{"formula": "chalcopyrite ZnGeN2", "xc": "r²SCAN", "volume [Å³/atom]": 11.3, "experiment": "ZnGeN2 (Pna21): volume = 11.40 Å³/atom (diffraction)"}
{"formula": "Na4Cd2As2O", "sg": "I4/mmm", "xc": "HSE06", "volume [Å³/atom]": 20.6}
{"formula": "Li3NbS4", "sg": "P-43m", "xc": "r²SCAN+rVV10", "volume [Å³/atom]": 26.9}
{"formula": "CaBrCl", "sg": "Pmn21", "xc": "r²SCAN+rVV10", "volume [Å³/atom]": 27.2}
{"formula": "K2TeOF4", "sg": "C2/c", "xc": "r²SCAN", "volume [Å³/atom]": 17.7, "experiment": "K2TeOF4 (Cmcm): volume = 17.95 Å³/atom (diffraction)"}
{"formula": "Li4WO5", "sg": "P-1", "xc": "r²SCAN", "volume [Å³/atom]": 8.8}
{"formula": "NaOs2O5Cl2", "sg": "I4/mmm", "xc": "r²SCAN", "volume [Å³/atom]": 15.7}
{"formula": "AuAlSe2", "sg": "Ibam", "xc": "r²SCAN+D4", "volume [Å³/atom]": 24.4}
{"formula": "Y3CdO", "sg": "Pm-3m", "xc": "PBEsol", "volume [Å³/atom]": 21.1}
{"formula": "Na3HSe", "sg": "Pm-3m", "xc": "r²SCAN", "volume [Å³/atom]": 18.2}
{"formula": "RbAuP", "sg": "Cmce", "xc": "r²SCAN+rVV10", "volume [Å³/atom]": 27.6}
{"formula": "Cs3MoN3", "sg": "C2/m", "xc": "r²SCAN", "volume [Å³/atom]": 25.6}
{"formula": "PtGe2O6", "sg": "P42/mnm", "xc": "r²SCAN", "volume [Å³/atom]": 9.8}
{"formula": "RbO2H", "sg": "Cmc21", "xc": "r²SCAN+rVV10", "volume [Å³/atom]": 15.2}
{"formula": "Sr2LuSbO6", "sg": "P21/c", "xc": "HSE06", "volume [Å³/atom]": 13.7}
{"formula": "Li2CaMg3", "sg": "P6/mmm", "xc": "r²SCAN", "volume [Å³/atom]": 25.4}
{"formula": "CaCu2P2", "sg": "C2/m", "case": "non-spin-polarized", "xc": "r²SCAN", "volume [Å³/atom]": 15.6}
{"formula": "K2TaNbO6", "sg": "Cm", "xc": "r²SCAN", "volume [Å³/atom]": 12.8}
{"formula": "(HF)4(ClF)", "sg": "P1", "xc": "r²SCAN+D4", "volume [Å³/atom]": 13.0}
{"formula": "Pr2MgAg3Au4", "sg": "R-3m", "xc": "r²SCAN", "volume [Å³/atom]": 21.6}
{"formula": "KSn2F5", "sg": "P3", "xc": "r²SCAN", "volume [Å³/atom]": 18.5}
{"formula": "LiFeAlSi", "sg": "F-43m", "xc": "r²SCAN", "volume [Å³/atom]": 11.9}
{"formula": "Co2CuGe", "sg": "I4/mmm", "xc": "r²SCAN", "volume [Å³/atom]": 11.4}
{"formula": "Li3TaO4", "sg": "C2/m", "xc": "r²SCAN", "volume [Å³/atom]": 9.2, "experiment": "Li3TaO4 (C2/c): volume = 9.43 Å³/atom (293 K, diffraction)"}